DFT-r2SCAN predicts that In4P2NSb (R3m) (-0.5% biaxial strain in the (0001) plane) has a volume of 24.9 A^3/atom.
rev-vdW-DF2 gives Ge₄S₂SeTe (Pm) (ε_biax = +2% in the (001) plane) a volume of 24.4 A^3/atom.
DFT-PBE predicts that a two-dimensional (2D) nanosheet of TaMoS₂Se₂ has an electronic DOS in a window of about ±0.2 eV centered on the Fermi energy of 0.408 states/eV per atom.
PBE+D3(BJ) predicts that CuAlCl₂Br₂ (Cm) (uniaxially strained by +2% along [010]) has a first-shell Cl bond distance (max.) of 2.391 Å and a mean lateral strain ε_lat of -0.510 %.
DFT (LDA) gives cubic perovskite BaNbO₃ (Pm-3m) an electronic DOS in a window of about ±0.2 eV centered on the Fermi energy of 0.232 states/eV per atom, a modulus of rigidity (Hill average) of 106.8 GPa, an E_VRH of 272.5 GPa, an elastic modulus C11 of 389.2 GPa, an elastic modulus C12 of 109.8 GPa and an elastic modulus C44 of 89.07 GPa.
HSE06@PBE gives ZrSnS₂Se₂ (P3m1) (uniaxially strained by +1% along [1-100]) a theoretical energy gap of 1.27 eV.
RPBE predicts that Ta₂O₅ (Pmmn) has a theoretical minimum direct energy gap of 2.862 eV. Experimentally, Ta2O5 (Amm2) has a band gap of 4.0 eV (powder, diffuse reflectance).
DFT-PBEsol gives AgIn₂Sn₂ (Fmm2) (under 4 GPa) a first-shell Ag bond distance (max.) of 3.494 Å and a volume change of -5.913 %.
PET-OMat-S (machine-learned potential) gives ordered PtS₀.₇₅Se₁.₂₅ (P3m1) (ordered P3m1 structure with 38% unlike-atom pairs) (remark: doubtful: it includes the strain energy of another functional's geometry) a formation enthalpy of -0.37 eV/atom.
DFT-PBEsol predicts that LaEuP₂O₈ (I-4m2) has a net magnetic moment μ of 0.50 Bohr magnetons per atom.
DFT-PBEsol predicts that PbGe (F-43m) has a compression modulus of 42 GPa.
PBE0@PBE predicts that Cd₅PbS₆ (Cm) has a theoretical minimum direct energy gap of 3.182 eV.
PET-OMAD-S (machine-learned potential) predicts that NbAs (I41md) (+2% biaxial strain in the (001) plane) (remark: without LO-TO splitting) has a top zone-centre optical mode of 258 cm-1. When NbAs (I41md) is measured, the highest zone-centre phonon is 268 cm⁻¹ (at room temperature, by Raman spectroscopy, on a single crystal).
PBEsol+D3(BJ) predicts that In₅AlP₆ (P3m1) has a compression modulus of 73 GPa.
DFT-PBEsol gives ThRu₂Ga₂ (I4/mmm) a compression modulus of 152 GPa.
PBE+D3(BJ) gives ReSSe (P-6m2) (using the WSSe cell parameters) a mean NN distance of 2.465 Å and an average distance from the Re site to its 6 nearest neighbors of 2.465 Å.
PET-OMAD-S (machine-learned potential) predicts that In₇AlP₃Sb₅ (P3m1) (ε_biax = +1.6% in the (0001) plane) has a ΔE vs. the undeformed cell of 4.146 meV atom⁻¹ and a ⟨σ∥⟩ (tension positive) of 1.365 GPa.
DFT-PBE gives LiSc2Ga2 (P4/mbm) (+2.4% biaxial strain in the (100) plane, other dimensions held) a ΔE vs. the undeformed cell of 9.560 meV atom⁻¹ and a ⟨σ∥⟩ (tension positive) of 3.233 GPa.
DFT-PBE predicts that YGaAl₂N₄ (P3m1) (using the InGaAl₂N₄ cell parameters) has a me* of 0.27 m₀.
r2SCAN+rVV10 gives Mo₃NbS₄Se₄ (P3m1) an electronic DOS in a window of about ±0.4 eV centered on the Fermi energy of 0.186 states/eV per atom.
PBE+D3(BJ) gives WMo₃S₄Se₄ (P3m1) (uniaxially strained by -3% along [11-20]) a mean lateral strain ε_lat of 0.511 %.
MACE-MPA-0 (machine-learned potential) predicts that Cs₂Zn₃N₂Se (P6/mmm) has a wavenumber of the lowest-lying optical phonon at the Brillouin zone centre (negative if imaginary) of -129.3 cm-1.
DFT-PBE gives ordered V₅Sn₁.₅Si₁.₅ (P-62m) (remark: doubtful: it includes the strain energy of another functional's geometry) a formation enthalpy of -0.11 eV/atom.
BLYP predicts that Sc4Ir7Co (C2/m) has an electronic DOS in a window of about ±0.4 eV centered on the Fermi energy of 0.807 states/eV per atom.
DFT-r2SCAN gives ordered NbS₀.₅Se₁.₅ (P3m1) an electronic DOS in a window of about ±0.2 eV centered on the Fermi energy of 0.844 states/eV per atom.
HSE06@PBE gives Ga2SeS (P-6m2) (-0.8% uniaxial strain along [11-20]) a theoretical energy gap of 1.85 eV.
DFT (LDA) predicts that WPb₂ (P6₂22) has an electronic DOS in a window of about ±0.2 eV centered on the Fermi energy of 0.717 states/eV per atom.
MACE-MPA-0 (machine-learned potential) predicts that IrCo₂ (P3m1) has a compression modulus of 262 GPa.
r2SCAN+rVV10 predicts that Pd₅Hg (P3m1) (ε_biax = +1% in the (11-20) plane) (remark: doubtful) has an electronic DOS in a window of about ±0.4 eV centered on the Fermi energy of 1.189 states/eV per atom.
DFT-r2SCAN predicts that CdZnNI (R3m) (using the MgZnNI cell parameters) has an electronic DOS in a window of about ±0.2 eV centered on the Fermi energy of 0.064 states/eV per atom.
DFT-PBE predicts that HfZrTi₂Si₄ (Pm) (uniaxially strained by -1.5% along [001]) has a volume of 16.2 A^3/atom.
PBE+D3(BJ) predicts that CuScBr₄ (C2/m) has a harmonic mean of the directional hole effective masses of 1.394 m₀.